[r2SCAN meta-GGA] Sr3WO6 [P21/c], (001) surface: surface energy = 0.97 J/m2
[r2SCAN meta-GGA] Ti7Cd3C4 [R-3m]: shear modulus = 74 GPa, Young's modulus = 188 GPa
[r2SCAN+U] Zn₃MnO₄ [I4̄2m, no. 121]: largest atomic moment = 4.04 μB, magnetisation = 0.00 T, lead of parallel spins over the best other order = -1 meV per magnetic atom
[r2SCAN meta-GGA] Na₅Nd₄Si₄O₁₆F [I4̄, no. 82] (remark: 4f moments left out): magnetic moment = 0.00 μB/atom
[r2SCAN meta-GGA] CuSi₂P₃ [Cc, no. 9], (010) surface: surface energy = 0.92 J/m2
[r2SCAN+rVV10] LiSc₂HfO₂N₂ [R3̄m, no. 166]: least plasma energy over polarisations = 0.52 eV, ratio of the second-greatest to the greatest of the three principal plasma energies = 1, share of sunlight that a flat surface absorbs = 52 %, transmittance of daylight through a film 10 nm thick = 65 %, plasmonic quality −ε1/ε2 at 633 nm = 0.16, reflectance at 633 nm = 44 %
[SCAN] Li₈Al₁₆Nb₅V₃N₃₂ [P1, no. 1]: density = 3.65 g/cm³
[a fit to the RPA's screening (on r2SCAN's bands)] Zn₂HfSnN₄ [Pc, no. 7]: inverse range of the screening = 1.38 Å⁻¹
[r2SCAN+U] WMoO3 [R3c]: largest atomic moment = 1.64 μB, magnetisation = 0.00 T, lead of parallel spins over the best other order = -273 meV per magnetic atom
[r2SCAN meta-GGA] Zr₄O₅N₂ [I4cm, no. 108]: lattice thermal conductivity along a at 300 K by the Boltzmann equation in r2SCAN = 6.56 W/(m K), lattice thermal conductivity along b at 300 K by the Boltzmann equation in r2SCAN = 6.56 W/(m K), lattice thermal conductivity along c at 300 K by the Boltzmann equation in r2SCAN = 7.06 W/(m K), free path beyond which half of the heat is carried at 300 K by the Boltzmann equation in r2SCAN = 87.6 nm, mean lattice thermal conductivity with one isotope of each element at 300 K by the Boltzmann equation in r2SCAN = 6.76 W/(m K), share of the heat-carrying phonons' scattering that is by four-phonon collisions at 300 K by the Boltzmann equation in r2SCAN = 4.4 %
[PBEsol+DMFT at 600 K, paramagnetic] TiTa₂O₆ [P4₂/mnm, no. 136], double counting: following, kelvin: 600: paramagnet's gap by DMFT = 1.3 eV, paramagnet's largest lasting local moment along one axis by DMFT = 1.84 μB, largest instantaneous local moment along one axis by DMFT = 2.02 μB
[AMSET without the carriers' screening of phonons (r2SCAN's bands fitted to HSE06's, with spin-orbit coupling)] YAuTe2 [P-421m], temperature: 600, bands: hse06, carriers: holes, doping: 19: mobility of holes at 600 K by AMSET = 70 cm²/(V s), mobility of holes at 600 K by AMSET along the second-best axis = 77 cm²/(V s), share of polar phonons in the pure crystal's scattering of holes at 600 K = 96 %, rate at which polar phonons scatter holes in the pure crystal at 600 K = 75.6 per ps, mobility with 10¹⁹ holes per cm³ at 600 K by AMSET = 58 cm²/(V s), conductivity with 10¹⁹ holes per cm³ at 600 K by AMSET = 92 S/cm
[a thermal average over PBEsol's bands (fitted to HSE06's)] LiNbO3-type ZnSnO₃ [R3c, no. 161], carriers: electrons: electrons' conductivity mass on HSE06's bands = 0.245 mₑ
[r2SCAN meta-GGA] Ho₄Sb₃ [I4̄3d, no. 220]: logarithmic mean energy of the phonons that couple = 9.6 meV, London penetration depth without defects in r2SCAN = 104 nm, coherence length without defects in r2SCAN = 135 nm, spread of the superconducting gap over the Fermi surface in r2SCAN = 32 %, product of λ and the phonons' mean square energy in r2SCAN = 75 meV²
[r2SCAN meta-GGA] Cs2(NO3)I [Pnma], (011) surface: surface energy = 0.12 J/m2
[HSE06 hybrid DFT] fresnoite-type K₂V₃O₈: theoretical band gap = 3.13 eV [experimental value: optical gap 0.5 eV (in the basal plane, ab-plane reflectance with Kramers-Kronig analysis)]